DFT (r2SCAN) run on ZrS2Br2, neutral V_S defect (site 1 of 2) in a sheet, calculated in a cell of 30 atoms finished: calculated maximum gap around the Fermi energy = 1.876 eV, calculated E_gap (HOMO-LUMO) = 1.876 eV
r2SCAN0 run on Li4Cl3Br [Pm-3m], Ag substituting for Li (next to 6 Cl), 1 in 16 finished: calculated maximum gap around the Fermi energy = 6.945 eV, calculated E_gap (HOMO-LUMO) = 6.945 eV
hybrid DFT (HSE06) run on rhombohedral magnesium vanadium hafnium oxide (MgV2HfO6) [R3, no. 146] (remark: doubtful) finished: calculated maximum gap around the Fermi energy = 2.313 eV
evGW@r2SCAN run on cubic barium zirconium tin oxide (Ba2ZrSnO6) [Fm-3m, no. 225] finished: calculated maximum gap around the Fermi energy = 6.561 eV, calculated E_gap (HOMO-LUMO) = 6.561 eV; vs experiment: BaZr0.5Sn0.5O3 (alloy, Pm-3m): band gap 4.2 eV (UV-vis diffuse reflectance at room temperature)
DD-RSH-CAM run on monoclinic yttrium scandium aluminum nitride (YSc4AlN6) [Pm, no. 6] finished: calculated maximum gap around the Fermi energy = 1.410 eV, calculated E_gap (HOMO-LUMO) = 1.410 eV
hybrid DFT (HSE06) run on monoclinic gallium aluminum phosphide (Ga7AlP8) [Pm, no. 6] finished: calculated maximum gap around the Fermi energy = 2.195 eV, calculated E_gap (HOMO-LUMO) = 2.195 eV
hybrid DFT (HSE06) run on TlNiGaF6 [P312], neutral Tl interstitial, 27-atom cell finished: calculated maximum gap around the Fermi energy = 4.284 eV, calculated E_gap (HOMO-LUMO) = 0.000 eV, total spin magnetic moment of the cell = 5 Bohr magnetons, maximum atom-resolved spin moment = 1.760 Bohr magnetons
r2SCAN+rVV10 run on monoclinic SnGeS2Se2 [P21/m, no. 11], In_Sn defect, 1 out of 4 (remark: doubtful: the moment doesn't fit the electron count, so bands are partly filled on this k-mesh) finished: calculated maximum gap around the Fermi energy = 0.332 eV, calculated E_gap (HOMO-LUMO) = 0.000 eV
hybrid DFT (HSE06) run on monoclinic potassium tin zirconium selenide (K2SnZrSe4) [P2/m, no. 10] finished: calculated maximum gap around the Fermi energy = 0.382 eV, calculated E_gap (HOMO-LUMO) = 0.382 eV
hybrid DFT (HSE06) run on Hf3ZrSeTe7, Bi_Hf defect (site 1 of 3) in a sheet, 1 out of 12 finished: calculated maximum gap around the Fermi energy = 0.418 eV, calculated E_gap (HOMO-LUMO) = 0.000 eV
HISS run on CsCrTe2 [R-3m], neutral Te-on-Cr antisite, 28-atom cell finished: calculated maximum gap around the Fermi energy = 0.971 eV, calculated E_gap (HOMO-LUMO) = 0.000 eV, total spin magnetic moment of the cell = 19 Bohr magnetons, maximum atom-resolved spin moment = 3.621 Bohr magnetons
DFT (r2SCAN) run on rhombohedral magnesium telluride [R3m, no. 160], P_Te defect (site 3 of 3), 1 out of 12 (remark: doubtful: the moment doesn't fit the electron count, so bands are partly filled on this k-mesh) finished: calculated maximum gap around the Fermi energy = 2.955 eV, calculated E_gap (HOMO-LUMO) = 0.000 eV; vs experiment: undoped MgTe (phase not stated): band gap 3.5 eV (approximate)
DFT (r2SCAN) run on Mg2C3 [C2/m], Sb substituting for Mg, 1 in 24 finished: calculated maximum gap around the Fermi energy = 1.292 eV, calculated E_gap (HOMO-LUMO) = 0.000 eV
r2SCAN+D3(BJ)-ATM run on tetragonal magnesium cadmium mercury sulfide (MgCdHg2S4) [I-42m, no. 121] finished: calculated maximum gap around the Fermi energy = 1.157 eV, calculated E_gap (HOMO-LUMO) = 1.157 eV
hybrid DFT (HSE06) run on monoclinic Ga3Al2P3Sb2 [Cm, no. 8], neutral P_Al defect, calculated in a cell of 30 atoms finished: calculated maximum gap around the Fermi energy = 0.666 eV, calculated E_gap (HOMO-LUMO) = 0.666 eV
optB88-vdW run on monoclinic calcium zinc oxide (Ca5ZnO6) [C2/m, no. 12], Bi_Ca defect (site 3 of 3), 1 out of 20 finished: calculated maximum gap around the Fermi energy = 2.808 eV, calculated E_gap (HOMO-LUMO) = 0.000 eV